First-principles data

Formula; Symmetry; Case; Theory; Remark; Result; expt.
lead metastannate; R3c; neutral point defect Sn_Pb, 30-atom cell, chemical potentials of the pure elements; MACE-MPA-0 (machine-learned potential); -; defect formation energy 0.15 eV; -
gallia; -; (100) surface slab, film thickness ~12 Å; DFT (LDA); -; ionization energy 7.32 eV; -
Ta2CSe; Imm2; (010)-oriented surface, thickness t = 4.8 Å; DFT (LDA); -; work function 4.88 eV; -
tetragonal tungstic oxide; P4/ncc; (100)-oriented surface, thickness t = 7.9 Å; DFT (LDA); doubtful: it includes the strain energy of another functional's geometry; surface energy 1.20 J/m2; -
ordered InTe0.5Se0.5; P6_3mc; point defect Pb_In (next to 1 In and 3 Te), site fraction 1/16; r2SCAN+D3(BJ); -; substitution energy 1.18 eV; -
GaAl4AsSb4; P1; -; DFT-PBE; -; "calculated widest gap near the Fermi level 0.674 eV; calculated gap between filled and empty levels 0.674 eV"; -
Ga2AlAs3; P3m1; neutral point defect Vac_As (next to 4 Ga), 24-atom supercell; DFT-PBEsol; -; "mean outward shift of the defect site's first shell of neighbours -0.190 Å; largest shift of a host atom 0.593 Å"; -
delafossite silver aluminum oxide; R-3m; point defect Ge_Al, site fraction 1/7; DFT-PBE; -; "lattice constant a 2.910 Å; lattice constant c 18.98 Å; mean distance from the doped site to its 6 nearest neighbours 1.937 Å; change in volume per atom 2.456 %"; -
ZrSeTe; P3m1; two-dimensional (2D) nanosheet, 2L; DFT (LDA); -; density of states within about 0.2 eV of the Fermi level 0.240 states/eV per atom; -
NaLiSiH6; F-43m; (110) surface, 7.5 Å film; HSE06@PBE; -; calculated smallest direct gap 2.725 eV; -
dibarium silicide; Fm-3m; (111)-oriented surface, thickness t = 13.9 Å; DFT-HSE06; -; electron affinity 1.63 eV; -
Ti2InN3; P-3m1; neutral point defect In_Ti, 24-atom supercell; DFT-PBE; -; density of states within about 0.4 eV of the Fermi level 0.277 states/eV per atom; -
HfSTe; -; vanadium at the Hf position in a sheet, +2% in-plane biaxial strain, 8.33% V doping; DFT-PBE; doubtful: the moment doesn't fit the electron count, so bands are partly filled on this k-mesh; "net spin moment of the cell 2 μB; largest spin moment on one atom 1.855 μB"; -
HfZrTiN3; P3m1; point defect O_N (next to 3 Hf and 3 Zr), site fraction 1/12; MACE-MPA-0 (machine-learned potential); -; substitution energy -1.45 eV; -
GaAlAsSb; R3m; neutral point defect Vac_Sb, 28-atom supercell; rSCAN; -; "calculated widest gap near the Fermi level 0.592 eV; calculated gap between filled and empty levels 0.000 eV"; -
Si5C3; P-43m; point defect In_Si (next to 4 Si), site fraction 1/20; DFT (LDA); doubtful: the moment doesn't fit the electron count, so bands are partly filled on this k-mesh; "net spin moment of the cell 0.851 μB; largest spin moment on one atom 0.145 μB"; -
CuAu-type LiBi; -; (110)-oriented surface, thickness t = 4.7 Å; DFT-PBEsol; -; "mean distance to the nearest neighbour 2.920 Å; distance between the film's outermost nuclei 2.067 Å; shortest distance between two atoms 2.920 Å"; -
rock-salt ZnO; Fm-3m; -; DFT-PBE; doubtful: it includes the strain energy of another functional's geometry; energy of formation -1.27 eV/atom; ZnO (P63mc): formation enthalpy -83.17 kcal/mol (powder, 298 K, inactive, BET 0.5 m2/g)
In4B2As3P3; P1; -; DFT (LDA); doubtful: the gap is so narrow that the bands may be crossed or inverted; calculated band gap 0.13 eV; -
BeMgO2; P3m1; -; DFT (LDA); -; calculated smallest direct gap 4.433 eV; -
ordered Ge0.75Si0.25; Imm2; neutral point defect Vac_Ge (next to 2 Ge and 2 Si), Ge-rich case, periodic cell with 32 atoms; DFT-PBE; doubtful: it includes the strain energy of another functional's geometry; defect formation energy 2.22 eV; -
nickel(II) orthosilicate spinel; -; -; DFT-PBEsol; doubtful; largest spin moment on one atom 1.559 μB; Ni2SiO4 (Pnma): ordered moment 2.03 μB (for Ni, 2 K, neutron powder diffraction)
LiSbS2; C2/c; (001)-oriented surface, thickness t = 8.2 Å; PBE+D3(BJ); -; electron affinity 3.88 eV; -
Ba2S3; I4_1md; -; PET-OMat-S+D3(BJ) (machine-learned potential); -; energy of formation -1.79 eV/atom; -